Computed values

DFT (PBE) run on ordered MnSe0.5Te0.5 in #115 (remark: not the ground state; without LO-TO splitting) finished: highest phonon wavenumber at q = 0 (without LO–TO splitting) = 193 1/cm
vdW-DF-cx run on L21 TiFe2Sn (remark: doubtful: the pseudopotential, basis or grid may have caused an error) finished: lowest Γ-point phonon frequency excluding acoustic modes (imaginary reported as negative) = 254.7 1/cm
DFT-LDA run on NbSSe, free-standing 2D crystal finished: lowest Γ-point phonon frequency excluding acoustic modes (imaginary reported as negative) = 160.1 1/cm
SevenNet-l3i5+D3(BJ) (machine-learned potential) run on AgCuI2 in P3m1 finished: lowest Γ-point phonon frequency excluding acoustic modes (imaginary reported as negative) = 22.13 1/cm
DFT (PBEsol) run on wurtzite MgTe in P63mc finished: volume = 33.4 Å³/atom; vs experiment: volume = 33.00 Å³/atom (diffraction)
BLYP run on trigonal caesium antimony chloride in #150 finished: theoretical energy band gap = 2.43 eV; vs experiment: optical gap = 2.96 eV (powder, diffuse reflectance)
PET-MAD-S 1.6 (machine-learned potential) run on MgZn3O4 in Amm2, -1.2% biaxial strain in the (010) plane finished: E_strained − E_unstrained = 2.249 meV/atom, average in-plane stress (tensile positive) = -2.539 GPa
DFT (PBE) run on Na3VO4 (trisodium orthovanadate) in #121, +1.6% equibiaxial strain in (001) finished: static k value = 5.9
r2SCAN meta-GGA run on In4AuSb5 in #160, fixed In4GaSb5 cell finished: DOS within ~0.2 eV of EF = 0.412 states/eV per atom
PBEsol+D3(BJ) run on 4H-SiC in P63mc finished: lowest Γ-point phonon frequency excluding acoustic modes (imaginary reported as negative) = 188.0 1/cm
rSCAN run on zinc-blende gallium monoarsenide, +1.6% uniaxial deformation along [110] finished: lowest Γ-point phonon frequency excluding acoustic modes (imaginary reported as negative) = 265.9 1/cm
DFT (PBEsol) run on B2 YRh finished: arithmetic mean of the Voigt and Reuss shear moduli = 37.86 GPa, E_VRH = 102.9 GPa, elastic stiffness coefficient c11 = 166.6 GPa, elastic stiffness coefficient c12 = 98.19 GPa, elastic stiffness coefficient c44 = 40.53 GPa, isotropically averaged Drude plasma energy = 4.348 eV